Task: estimate the r2SCAN result for AlTh$_{2}$SiN$_{5}$ [Ima2] (remark: without LO-TO splitting).
Answer: top zone-centre optical mode 1016 1/cm

Q: What does r2SCAN give for Ca8Si19O40F12 [P1] (remark: without LO-TO splitting)?
A: The top zone-centre optical mode is 1240 1/cm.

Q: What does r2SCAN+D4 give for ScSeBr [Pmmn] (remark: without LO-TO splitting)?
A: The top zone-centre optical mode is 286 1/cm.

Task: estimate the r2SCAN result for ordered Na$_{0.5}$Li$_{0.5}$NbO$_{3}$ [R3] (remark: without LO-TO splitting).
Answer: top zone-centre optical mode 905 1/cm

Q: What does r2SCAN+D4 give for Ta$_{2}$O$_{3}$BrCl$_{3}$ [Cm] (remark: without LO-TO splitting)?
A: The top zone-centre optical mode is 826 1/cm.

Task: estimate the r2SCAN result for Au$_{2}$KNaTe$_{2}$ [Ibam] (remark: without LO-TO splitting).
Answer: top zone-centre optical mode 203 1/cm

Task: estimate the r2SCAN result for BaSnS2 [P21/c] (remark: without LO-TO splitting).
Answer: top zone-centre optical mode 291 1/cm

Q: What does r2SCAN+rVV10 give for LiCaLaN$_{2}$ [P3m1] (remark: without LO-TO splitting)?
A: The top zone-centre optical mode is 521 1/cm.

Q: What does r2SCAN+rVV10 give for KNb(BO$_{3}$)$_{2}$ [R$\bar{3}$] (remark: without LO-TO splitting)?
A: The top zone-centre optical mode is 1229 1/cm.

Q: What does r2SCAN give for Ba$_{3}$Ti$_{3}$O$_{6}$(BO$_{3}$)$_{2}$ [P31m] (remark: without LO-TO splitting)?
A: The top zone-centre optical mode is 1330 1/cm.

Task: estimate the r2SCAN result for Lu$_{3}$GaZr$_{2}$F$_{20}$ [P1] (remark: without LO-TO splitting).
Answer: top zone-centre optical mode 621 1/cm

Task: estimate the HSE06 result for Na2TiO3 [C2/m] (remark: without LO-TO splitting).
Answer: top zone-centre optical mode 820 1/cm

Q: What does HSE06 give for elpasolite K$_{2}$NaInF$_{6}$ (remark: without LO-TO splitting)?
A: The top zone-centre optical mode is 528 1/cm.

Q: What does r2SCAN+rVV10 give for SnB$_{2}$O$_{3}$F$_{2}$ [P3] (remark: without LO-TO splitting)?
A: The top zone-centre optical mode is 1182 1/cm.

Q: What does r2SCAN give for Ba$_{2}$BiVO$_{6}$ [Cmc2$_{1}$] (remark: without LO-TO splitting)?
A: The top zone-centre optical mode is 842 1/cm.

Q: What does r2SCAN+rVV10 give for K$_{2}$SbF$_{5}$ [Cmcm] (remark: without LO-TO splitting)?
A: The top zone-centre optical mode is 558 1/cm.

Task: estimate the r2SCAN result for Sr$_{2}$PbMoO$_{6}$ [C2/m] (remark: without LO-TO splitting).
Answer: top zone-centre optical mode 747 1/cm

Q: What does r2SCAN give for ThPoO$_{4}$ [P4/mmm] (remark: without LO-TO splitting)?
A: The top zone-centre optical mode is 572 1/cm.

Q: What does r2SCAN+rVV10 give for K2NiTe2 [Immm] (remark: without LO-TO splitting)?
A: The top zone-centre optical mode is 242 1/cm.

Q: What does r2SCAN give for Ca$_{2}$HoTaO$_{6}$ [P2$_{1}$/c] (remark: without LO-TO splitting)?
A: The top zone-centre optical mode is 795 1/cm.

Q: What does r2SCAN give for RbHgF3 [I4/mcm] (remark: without LO-TO splitting)?
A: The top zone-centre optical mode is 446 1/cm.

Task: estimate the HSE06 result for Zn3WO6 [R3] (remark: without LO-TO splitting).
Answer: top zone-centre optical mode 858 1/cm

Q: What does r2SCAN give for SrZn$_{2}$O$_{3}$ [Cmc2$_{1}$] (remark: without LO-TO splitting)?
A: The top zone-centre optical mode is 571 1/cm.

In the lab, Ga2S3 (Cc) shows a highest zone-centre phonon of 407 cm⁻¹ (powder, Raman scattering).
Task: estimate the r2SCAN+rVV10 result for Ga$_{2}$S$_{3}$ [C2/m] (remark: without LO-TO splitting).
Answer: top zone-centre optical mode 400 1/cm

Q: What does r2SCAN give for BaBiCuS3 [P21/m] (remark: without LO-TO splitting)?
A: The top zone-centre optical mode is 283 1/cm.

Q: What does r2SCAN+rVV10 give for ZrNI [P2$_{1}$/c] (remark: without LO-TO splitting)?
A: The top zone-centre optical mode is 648 1/cm.

Task: estimate the r2SCAN+rVV10 result for cubic perovskite CsCaBr$_{3}$ (remark: without LO-TO splitting).
Answer: top zone-centre optical mode 219 1/cm

Q: What does r2SCAN+rVV10 give for PbBrCl3 [P-1] (remark: without LO-TO splitting)?
A: The top zone-centre optical mode is 296 1/cm.

Task: estimate the r2SCAN result for Li2Pb2Te3 [R-3m] (remark: without LO-TO splitting).
Answer: top zone-centre optical mode 340 1/cm

Q: What does r2SCAN give for Li2ZrTe3 [C2/m] (remark: without LO-TO splitting)?
A: The top zone-centre optical mode is 251 1/cm.

Q: What does r2SCAN+rVV10 give for Be2AlF7 [R-3] (remark: without LO-TO splitting)?
A: The top zone-centre optical mode is 895 1/cm.

Task: estimate the HSE06 result for NaTl2InF6 [Fm-3m] (remark: without LO-TO splitting).
Answer: top zone-centre optical mode 499 1/cm